DFT results

formula  space group  system  theory  remark  result  experimental value
CdAl₂Te₂Se₂  #5  -  r2SCAN-L  doubtful: it includes the strain energy of another functional's geometry  ΔEf -0.74 eV per atom  -
NbV₂Au₃  #123  keeping the NbV₂Rh₃ lattice  SCAN  -  electronic density of states near the Fermi level (within about 0.2 eV) 0.783 states/eV per atom  -
NbMo₃CN  #44  -  SevenNet-0 (machine-learned potential)  -  bulk modulus K 253 GPa  -
SrIn₅  #191  -  rev-vdW-DF2  -  ΔEf -0.24 eV per atom  -
ScCu₂In₃  #191  -  DFT (PBEsol)  -  min. optical phonon freq. at Γ (imag. as negative) -62.08 1/cm  -
KInSiGeO₆  #5  -  HSE06 hybrid DFT  -  ΔEf -2.12 eV per atom  -
SnGe₄C  #119  (001) biaxial strain, ε = +0.75%  r2SCAN meta-GGA  -  volume per atom 20.8 A^3/atom  -
YPtSb  #216  -  LDA (VWN)  doubtful: the gap is so narrow that the bands may be crossed or inverted  calculated lowest direct bandgap 0.048 eV  band gap = 0.16 eV (high-temperature resistivity)
MnTiNbAu  #99  -  r2SCAN meta-GGA  -  total magnetic moment per atom 0.70 μB/atom  -
AgSc2AsSe2  I-4m2  -  PET-OMAD-S (machine-learned potential)  -  bulk modulus K 57 GPa  -
Na₂ThBr₆  #162  -  rVV10  -  ΔEf -1.94 eV per atom  -
MnIrCoGe  #216  at 12 GPa  SevenNet-0 (machine-learned potential)  without LO-TO splitting  top zone-centre optical mode 230 1/cm  -
NiTe₂  #205  -  r2SCAN meta-GGA  -  volume per atom 21.7 A^3/atom  NiTe2 (P-3m1): volume = 22.94 Å³/atom (diffraction)
ordered InAs₀.₈Sb₀.₂  #119  -  PET-OMat-S (machine-learned potential)  -  isotropic shear modulus μ (Hill approximation) 23.07 GPa; Young's modulus E in the Hill approximation 59.20 GPa; elastic constant C11 80.33 GPa; elastic constant C12 20.56 GPa; elastic constant C13 35.60 GPa; elastic constant C33 64.88 GPa  -
InAlPSb  #25  -  evGW@r2SCAN  -  calculated band gap Eg 1.09 eV  -
Ti2VSi3  Amm2  +1.6% biaxial strain in the (100) plane  r2SCAN meta-GGA  -  electronic density of states near the Fermi level (within about 0.2 eV) 0.598 states/eV per atom; strain energy Es 4.159 meV per atom; average in-plane normal stress (+ tensile, − compressive) 2.842 GPa  -
SrAu₂ZnSn  #119  -  DFT (PBEsol)  -  ΔEf -0.52 eV per atom  -
PbB₂ZrS₆  #148  -  DFT (PBEsol)  -  direction-averaged hole mass mh (harmonic mean) 0.582 mₑ; isotropic shear modulus μ (Hill approximation) 20.92 GPa; Young's modulus E in the Hill approximation 55.94 GPa; elastic constant C11 113.3 GPa; elastic constant C12 52.41 GPa; elastic constant C13 44.91 GPa  -
Na4BrCl3  Pm-3m  -  r2SCAN meta-GGA  -  mixing energy relative to NaBr and NaCl in the Fm-3m structure 10.37 meV per atom  -
Ag₂B₂Se₃S  #1  -  r2SCAN meta-GGA  -  mass density 4.915 g/cc; mean nearest-neighbour (NN) spacing 2.119 Å; unit-cell parameter a 5.434 Å; unit cell dimension b 6.000 Å; lattice constant c 6.110 Å; mean S–neighbor distance (2 nearest neighbors) 1.914 Å  -
CaYPdAg  F-43m  -  DFT (PBEsol)  -  elastic-constant Debye temperature TD 246.1 K  -
BaSbSi  P-6m2  -  AM05  -  calculated band gap Eg 0.00 eV  -
SrY₂Al₉  #166  keeping the LaY₂Al₉ lattice  r2SCAN meta-GGA  -  electronic density of states near the Fermi level (within about 0.4 eV) 0.432 states/eV per atom  -
RbKLi₂Se₂  #99  (110) biaxial strain, ε = +3%  DFT (PBEsol)  -  εs 9.4  -